MnF₃ (manganic fluoride) (C2/c, No. 15) by HSE06 -> volume 14 Å³ per atom [lab value: volume = 12.55 Å³/atom (diffraction)]
CuNbN2 (R-3m) by r2SCAN -> volume 12 Å³ per atom
As1 Li1 Si1 Te1 (Pca2₁, No. 29) by r2SCAN+rVV10 -> volume 25 Å³ per atom
CsCl-type barium monotelluride by PBE -> volume 38 Å³ per atom [lab value: BaTe (Fm-3m): volume = 42.62 Å³/atom (diffraction)]
Al3PSe3 (Pc) by r2SCAN -> volume 24 Å³ per atom
B2 Ni2 W1 (Cmmm, No. 65) by r2SCAN -> volume 9 Å³ per atom
Te15Br2Cl2 (C2) by r2SCAN+rVV10 -> volume 36 Å³ per atom
O6 Sb2 Tl1 (P3̄1m, No. 162) by r2SCAN -> volume 14 Å³ per atom